Benchmark for BaN2 (C2/c)

Formation energy: calculated: r2SCAN meta-GGA -0.68 eV/atom; r2SCAN+SOC -0.664 eV/atom; PET-OMat-S (machine-learned potential) -0.571 eV/atom; PET-MAD-S 1.6 (machine-learned potential) -0.716 eV/atom; GAM -0.384 eV/atom; r2SCAN+rVV10 -0.759 eV/atom; DFT (PBEsol) -0.671 eV/atom; HSE06 hybrid DFT -0.401 eV/atom; SevenNet-0 (machine-learned potential) -0.612 eV/atom; r2SCAN+D3 -0.722 eV/atom; BLYP -0.535 eV/atom; PET-OMAD-S (machine-learned potential) -0.672 eV/atom; optB88-vdW -0.978 eV/atom; MACE-MPA-0 (machine-learned potential) -0.597 eV/atom | measured: -172 kJ/mol, or -0.594 eV/atom (formation enthalpy)
Volume: calculated: SevenNet-0 (machine-learned potential) 19.32 Å³/atom; BLYP 19.84 Å³/atom; r2SCAN meta-GGA 18.47 Å³/atom; PET-OMAD-S (machine-learned potential) 18 Å³/atom; OFR2 17.82 Å³/atom; r2SCAN+D3 18.2 Å³/atom; r2SCAN+rVV10 18.17 Å³/atom; DFT (PBEsol) 17.75 Å³/atom; MACE-MPA-0 (machine-learned potential) 20.13 Å³/atom; optB88-vdW 18.48 Å³/atom; HSEsol 17.75 Å³/atom; PET-OMat-S (machine-learned potential) 19.35 Å³/atom; PET-MAD-S 1.6 (machine-learned potential) 18.16 Å³/atom; HSE06 hybrid DFT 18.5 Å³/atom | measured: 18.39 Å³/atom (295 K, diffraction); 18.37 Å³/atom (295 K, diffraction)